{"formula": "monoclinic Pd5B2(100) covered by cubic platinum(111)", "xc": "r2SCAN+rVV10", "work of separation per unit area [J m⁻²]": 3.77, "shortest interfacial contact distance [Å]": 2.10, "contact potential across the interface [eV]": 0.974}
{"formula": "cubic SrTiO3", "sg": "Pm-3m", "xc": "HSE", "calculated minimum direct band gap [eV]": 3.71, "calculated band-gap energy (incl. SOC) [eV]": 3.32, "lab value": "smallest direct gap = 3.77 eV (cubic perovskite, single crystal, 300 K, spectroscopic ellipsometry), band gap = 3.2 eV (bulk)"}
{"formula": "1L-SrFI/1L-MgPSe3", "xc": "r2SCAN+rVV10", "areal binding energy [meV Å⁻²]": 9.84, "d_interlayer [Å]": 3.72, "interfacial dipole shift [eV]": -0.0233}
{"formula": "Pm-3m ScF3(110) on F-43m CuBr(110)", "xc": "r2SCAN+rVV10", "work of separation per unit area [J m⁻²]": 0.406, "shortest interfacial contact distance [Å]": 2.11, "interface dipole (ID) [eV]": 1.31}
{"formula": "cobalt on silicon(111)", "xc": "r²SCAN", "interfacial energy per unit area (γ_int) [J m⁻²]": -0.668}
{"formula": "zinc oxide/MgZnO (Mg fraction 0.125) on a (10−10) ZnO substrate", "xc": "HSE06+SOC", "remark": "this method failed a lab check: barrier for holes", "valence band step from Mg0.125Zn0.875O to ZnO [eV]": 0.105}
{"formula": "CaHf0.5Sn0.5O3/calcium stannate on a (001) SrTiO3 substrate", "xc": "a dielectric-dependent hybrid+SOC", "remark": "this method failed a lab check: barrier for electrons", "conduction band step from CaHf0.5Sn0.5O3 to CaSnO3 [eV]": -1.99}
{"formula": "orthorhombic Cs2P3(111) covered by orthorhombic ruthenium diarsenide (101)", "xc": "r2SCAN+rVV10", "work of separation per unit area [J m⁻²]": 0.681, "shortest interfacial contact distance [Å]": 2.41, "interface dipole (ID) [eV]": 2.80}
{"formula": "Cr(110) on LaAlO3(10−10) (rhombohedral perovskite structure)", "xc": "r2SCAN+rVV10 with HSE06 band edges", "Φ_Bn [eV]": 1.64}
{"formula": "cubic copper(111) covered by orthorhombic Zr2Se(010), lattice match 4", "xc": "r2SCAN+rVV10", "work of separation per unit area [J m⁻²]": 2.74, "shortest interfacial contact distance [Å]": 2.46, "contact potential across the interface [eV]": -1.33}
{"formula": "Im-3m Ta(111) on I41/a BaMoO4(001)", "xc": "r2SCAN+rVV10", "shortest interfacial contact distance [Å]": 1.91, "interface dipole (ID) [eV]": 0.750}
{"formula": "Nd2ScSi2", "sg": "P4/mbm", "xc": "r²SCAN", "remark": "4f moments left out", "net spin moment [μB/atom]": 0.1}
{"formula": "cubic YAg(100)/orthorhombic iron diphosphide (010) Schottky contact, lattice match 4", "xc": "r2SCAN+rVV10 with HSE06 band edges", "remark": "this method failed a lab check: a barrier's change between two metals on one substrate", "Φ_Bn [eV]": 0.361, "Φ_Bp [eV]": 1.25}
{"formula": "rhombohedral iridium trifluoride (10-11) covered by tetragonal Ba2Nb5O9(001)", "xc": "r2SCAN+rVV10", "remark": "this method failed a lab check: work of separation", "work of separation per unit area [J m⁻²]": 2.98}
{"formula": "Fe3Co7", "sg": "C2/m", "case": "(101) surface", "xc": "r²SCAN", "electron work function [eV]": 4.8}
{"formula": "tetragonal silver indium sulfide (101) covered by orthorhombic Cu2SnTe3(010), lattice match 2", "xc": "r2SCAN+rVV10", "shortest interfacial contact distance [Å]": 2.16, "interface dipole (ID) [eV]": -0.796}
{"formula": "orthorhombic Sr2PdO3(001) covered by cubic silver(110)", "xc": "r2SCAN+rVV10", "remark": "this method failed a lab check: work of separation", "work of separation per unit area [J m⁻²]": 1.09}
{"formula": "Cr on Ga2AsSb(001)", "xc": "r²SCAN", "interfacial energy per unit area (γ_int) [J m⁻²]": 1.61}
{"formula": "rhombohedral Bi4Se3(0001)/monoclinic XeF3(10-1) Schottky contact", "xc": "r2SCAN+rVV10 with HSE06 band edges", "remark": "this method failed a lab check: a barrier's change between two metals on one substrate", "Φ_Bn [eV]": 0.296, "Φ_Bp [eV]": 3.93}
{"formula": "tetragonal tin monoxide (001) covered by cubic zinc telluride (100)", "xc": "r2SCAN+rVV10", "work of separation per unit area [J m⁻²]": 0.247, "shortest interfacial contact distance [Å]": 2.86, "interface dipole (ID) [eV]": 0.948}
{"formula": "tungsten(110) [Im-3m] covered by titanium disilicide (010) [Fddd]", "xc": "r2SCAN+rVV10", "work of separation per unit area [J m⁻²]": 4.40, "shortest interfacial contact distance [Å]": 2.41, "contact potential across the interface [eV]": -0.560}
{"formula": "KBaHg6", "sg": "Amm2", "xc": "r²SCAN", "mass density [g/cm3]": 9.53, "decomposition energy (negative if stable) [meV per atom]": 14, "cohesive energy per atom [eV per atom]": 1.08, "DOS at the Fermi level [per eV per atom]": 0.50}
{"formula": "orthorhombic barium carbonate (001) covered by tetragonal calcium tungstate (101), lattice match 2", "xc": "r2SCAN+rVV10", "work of separation per unit area [J m⁻²]": 0.945, "shortest interfacial contact distance [Å]": 2.34, "interface dipole (ID) [eV]": 1.50}
{"formula": "rhombohedral Ba2NF(10-14)/cubic zinc selenide (100) heterojunction", "xc": "r2SCAN+rVV10 with HSE06 band edges", "valence band step from ZnSe to Ba2NF [eV]": 1.27, "conduction band step from ZnSe to Ba2NF [eV]": 0.767}